* Ag$_{3}$PSe$_{4}$ (Pmn2$_{1}$): r²SCAN unit-cell edge length a 7.961 Å, unit-cell parameter b 7.341 Å, cell parameter along the c axis 6.674 Å
* Au-In-Sn compound Au$_{4}$In$_{5}$Sn$_{3}$ (Cm), Al dopant on an In site (Al$_{\mathrm{In}}$) (site 3 of 5), 1 in every 15 substituted: r²SCAN unit-cell edge length a 8.066 Å, unit-cell parameter b 4.669 Å, cell parameter along the c axis 15.52 Å, ⟨d⟩ from the doped site to its 4 NNs 2.686 Å, change in average atomic volume -1.051 %
* magnesium oxide MgO (P6$_{3}$mc): HSE06 unit-cell edge length a 3.246 Å, cell parameter along the c axis 10.40 Å, ρ 2.821 g/cm3, average nearest-neighbour interatomic distance 1.972 Å, minimum atomic pair distance r$_{min}$ 1.970 Å [measured: MgO (periclase, Fm-3m): density = 3.58 g/cm³ (298 K)]
* LaPdBi2, (101) film, about 8 Å thick (on the ordered crystal's own axes): PBEsol unit-cell edge length a 4.651 Å, unit-cell parameter b 10.80 Å, average nearest-neighbour interatomic distance 2.889 Å, thickness d from the bottommost to the topmost atom 7.966 Å
* In6O (R-3m), N substituting for O, 1 in 4: r²SCAN unit-cell edge length a 8.342 Å, cell parameter along the c axis 21.29 Å, ⟨d⟩ from the doped site to its 3 NNs 2.062 Å, change in average atomic volume -0.116 %
* tetragonal SrTiO$_{3}$ (I4/mcm): r²SCAN unit-cell edge length a 5.518 Å, cell parameter along the c axis 7.827 Å [measured: a = 5.51, c = 7.798 Å (tetragonal, below 105 K)]
* Sc-Ru-Co compound Sc$_{2}$Ru$_{3}$Co (R-3m), Au dopant on a Co site (Au$_{\mathrm{Co}}$), 1 in every 4 substituted: r²SCAN unit-cell edge length a 5.130 Å, cell parameter along the c axis 12.54 Å, ⟨d⟩ from the doped site to its 6 NNs 2.651 Å, change in average atomic volume 2.120 %
* D022 TiAl$_{3}$, Sc dopant on an Al site (Sc$_{\mathrm{Al}}$) (site 1 of 2), 1 in every 27 substituted: r²SCAN unit-cell edge length a 3.857 Å, cell parameter along the c axis 8.538 Å, ⟨d⟩ from the doped site to its 12 NNs 2.875 Å, change in average atomic volume 1.472 %
* Zr$_{4}$PN$_{2}$ (Cmcm), C dopant on a N site (C$_{\mathrm{N}}$), 1 in every 8 substituted: r²SCAN unit-cell edge length a 3.396 Å, unit-cell parameter b 10.92 Å, cell parameter along the c axis 11.44 Å, ⟨d⟩ from the doped site to its 6 NNs 2.313 Å, change in average atomic volume 0.741 %
* Hf-Pt-Al-Ni compound Hf$_{4}$Pt$_{16}$AlNi$_{11}$ (Cm): r²SCAN unit-cell edge length a 11.07 Å, unit-cell parameter b 11.07 Å, cell parameter along the c axis 7.925 Å
* Ru-Co-Ni-Al compound RuCoNiAl$_{3}$ (P4mm): PBEsol unit-cell edge length a 2.925 Å, cell parameter along the c axis 8.500 Å
* titanium oxide TiO (Fm-3m): r²SCAN unit-cell edge length a 4.268 Å, ρ 5.458 g/cm3, average nearest-neighbour interatomic distance 2.134 Å, avg. distance from O to its 6 NNs 2.134 Å [measured: a = 4.18 Å (NaCl type, 298 K), density = 4.95 g/cm³ (cubic, 298 K)]
* GaAl$_{3}$PSb$_{3}$ (Amm2), Se dopant on a P site (Se$_{\mathrm{P}}$), 25% Se-doped: r²SCAN unit-cell edge length a 4.287 Å, unit-cell parameter b 8.504 Å, cell parameter along the c axis 11.94 Å, ⟨d⟩ from the doped site to its 4 NNs 2.636 Å, change in average atomic volume 1.279 %
* La$_{3}$NPSb (P2$_{1}$/m), Y dopant on a La site (Y$_{\mathrm{La}}$) (16-fold site), 1 in every 12 substituted: PBEsol unit-cell edge length a 8.811 Å, unit-cell parameter b 4.279 Å, cell parameter along the c axis 9.430 Å, d$_{avg}$ (doped site to nearest atom) 2.137 Å, change in average atomic volume -1.434 %
* Zr-Nb-Co compound ZrNbCo$_{4}$ (F-43m): PBEsol unit-cell edge length a 6.718 Å, ρ 9.196 g/cm3, average nearest-neighbour interatomic distance 2.510 Å, avg. distance from Co to its 6 NNs 2.375 Å
* Ni-Cu-Al compound Ni$_{3}$Cu$_{3}$Al$_{2}$ (P3m1): r²SCAN unit-cell edge length a 2.614 Å, cell parameter along the c axis 16.07 Å
* CaMg2Au3 (P4/mmm): r²SCAN unit-cell edge length a 3.369 Å, cell parameter along the c axis 10.27 Å, ρ 9.686 g/cm3, average nearest-neighbour interatomic distance 2.881 Å, avg. distance from Ca to its 14 NNs 3.260 Å
* yttrium scandium indium nitride YSc$_{4}$InN$_{6}$ (P-3m1): r²SCAN unit-cell edge length a 3.255 Å, cell parameter along the c axis 15.85 Å
* Ta2NbGa2 (P4/mbm): r²SCAN unit-cell edge length a 6.873 Å, cell parameter along the c axis 3.501 Å, ρ 11.93 g/cm3, average nearest-neighbour interatomic distance 2.563 Å, minimum atomic pair distance r$_{min}$ 2.441 Å
* Ag-In-Sn compound Ag$_{6}$InSn (P-6m2), Sb dopant on a Sn site (Sb$_{\mathrm{Sn}}$), 1 in every 6 substituted: r²SCAN unit-cell edge length a 5.997 Å, cell parameter along the c axis 4.789 Å, ⟨d⟩ from the doped site to its 12 NNs 3.011 Å, change in average atomic volume 0.293 %
* barium silver germanide Ba$_{4}$AgGe (C2/c): PBEsol unit-cell edge length a 10.57 Å, unit-cell parameter b 14.95 Å, cell parameter along the c axis 7.708 Å
* Ca-In compound CaIn$_{2}$ (P6$_{3}$/mmc), Ag dopant on an In site (Ag$_{\mathrm{In}}$), 25% Ag-doped: r²SCAN unit-cell edge length a 4.893 Å, cell parameter along the c axis 7.535 Å, ⟨d⟩ from the doped site to its 10 NNs 3.183 Å, change in average atomic volume -3.956 %
* Ca-Pt-Cu-Ga compound Ca$_{2}$Pt$_{3}$CuGa$_{4}$ (P-4m2), Au dopant on a Cu site (Au$_{\mathrm{Cu}}$), 1 in every 4 substituted: r²SCAN unit-cell edge length a 4.269 Å, cell parameter along the c axis 10.26 Å, ⟨d⟩ from the doped site to its 4 NNs 2.590 Å, change in average atomic volume 0.793 %
* vanadium sulfide V$_{5}$S$_{4}$ (I4/m): r²SCAN unit-cell edge length a 8.930 Å, cell parameter along the c axis 3.167 Å, ρ 5.036 g/cm3, average nearest-neighbour interatomic distance 2.339 Å, minimum atomic pair distance r$_{min}$ 2.320 Å [measured: a = 8.988, c = 3.224 Å (diffraction)]
* calcium chromium nickel arsenide CaCrNiAs$_{2}$ (I-4m2), Mo dopant on a Cr site (Mo$_{\mathrm{Cr}}$), 1 in every 5 substituted: r²SCAN (remark: doubtful) unit-cell edge length a 3.892 Å, cell parameter along the c axis 12.20 Å, ⟨d⟩ from the doped site to its 4 NNs 2.405 Å, change in average atomic volume 1.064 %
* calcium niobium oxide Ca$_{2}$Nb$_{2}$O$_{7}$ (Fd-3m), Sc dopant on a Nb site (Sc$_{\mathrm{Nb}}$), 1 in every 8 substituted: r²SCAN unit-cell edge length a 10.44 Å, ⟨d⟩ from the doped site to its 6 NNs 2.086 Å, change in average atomic volume 0.039 %
* ZnSnAsSb (Cc): HSE06 unit-cell edge length a 8.640 Å, unit-cell parameter b 8.638 Å, cell parameter along the c axis 7.460 Å, ρ 5.556 g/cm3, average nearest-neighbour interatomic distance 2.567 Å, angle β between the conventional lattice vectors a and c 125.1 deg
* titanium iridium germanide Ti$_{4}$Ir$_{7}$Ge$_{6}$ (Im-3m): r²SCAN unit-cell edge length a 8.018 Å
* francium sodium iodide Fr$_{2}$Na$_{3}$I$_{5}$ (C2/m), Ca dopant on a Na site (Ca$_{\mathrm{Na}}$) (6-fold site), 1 in every 9 substituted: r²SCAN unit-cell edge length a 17.68 Å, unit-cell parameter b 5.031 Å, cell parameter along the c axis 12.42 Å, ⟨d⟩ from the doped site to its 6 NNs 3.216 Å, change in average atomic volume 0.996 %
* Ti$_{4}$N$_{2}$PSb (P-6m2): r²SCAN unit-cell edge length a 3.202 Å, cell parameter along the c axis 11.99 Å
* Au2PdSn (I-4m2), Cd substituting for Pd, 1 in 8: r²SCAN unit-cell edge length a 4.119 Å, cell parameter along the c axis 8.540 Å, ⟨d⟩ from the doped site to its 12 NNs 2.995 Å, change in average atomic volume 1.435 %
* A15 Ta3Au (Pm-3n), Mo substituting for Ta, 1 in 24: r²SCAN unit-cell edge length a 5.202 Å, ⟨d⟩ from the doped site to its 14 NNs 3.007 Å, change in average atomic volume -0.432 %